According to PBEsol, monoclinic Ti2CN (C2/m) has a DOS within ~0.2 eV of EF of 0.319 states/eV per atom. At the PBE level, a neutral vacant Ni site (next to 2 In, 6 Ni and 3 Sb) in hexagonal Ni4InSb (P-6m2) (36-atom cell) shows an avg. 1NN radial relaxation around the defect (+ outward, − inward) of -0.037 Å and a largest host-atom relaxation distance of 0.140 Å. At the PBEsol level, tetragonal Na3LiGa4S8 (P-4) shows an electron effective mass of 0.29 m_0. According to PBE+D3(BJ), a neutral W interstitial in WMo3S3Se5 (P3m1) (36-atom cell) (remark: doubtful: the cells may differ in a second way, such as a distortion that only some of them made, so their differences needn't come from the stated change) has a largest host-atom relaxation distance of 1.509 Å. At the r²SCAN level, demicheleite-(I) (bismuth sulfide iodide) (Pnma) shows an a of 8.775 Å, a length of lattice vector b of 4.197 Å, a c lattice constant of 10.67 Å, a density ρ of 6.217 g/cm3, an average nearest-neighbor distance ⟨dNN⟩ of 2.796 Å and a shortest interatomic distance d_min of 2.588 Å. In the lab, it shows a = 8.513, b = 4.176, c = 10.262 Å (powder X-ray diffraction, on the paper's own axes) and a density of 6.6 g/cm³ (paraelectric phase I). According to PET-OMat-S (machine-learned potential), a P dopant on a Se site in monoclinic ZrSnS2Se2 (P2/m) (1 in 8) (remark: doubtful: it includes the strain energy of another functional's geometry) has a substitution energy of 1.8 eV. At the PBEsol level, triclinic HfZr3S8 (P1) shows an average volume per atom of 19 Å³ per atom. At the vdW-DF-cx level, the (11-20) face of rhombohedral CdZnS2 (R3m) (7.9 Å film) (remark: doubtful: it includes the strain energy of another functional's geometry) shows a specific surface energy of 0.5 J m⁻². According to PBEsol, a Se dopant on a Sb site (site 2 of 2) in rhombohedral Ga2AsSb (R3m) (1 in 8) (remark: doubtful) has a substitution energy of -0.3 eV. According to PET-OMat-S (machine-learned potential), tetragonal Ca3LaIn4 (I-4m2) has a transverse wave speed cT in a polycrystalline solid of 2.053 km/s and a θD^el of 219.7 K. At the PBE level, a neutral Al-on-In antisite (site 2 of 3) in AlIn3O6 (R3) (40-atom cell) shows an avg. 1NN radial relaxation around the defect (+ outward, − inward) of -0.176 Å and a largest host-atom relaxation distance of 0.239 Å. According to r²SCAN, δ′-niobium mononitride has a DOS within ~0.2 eV of EF of 0.174 states/eV per atom and a ⟨vF⟩ of 4.848 10⁵ m/s.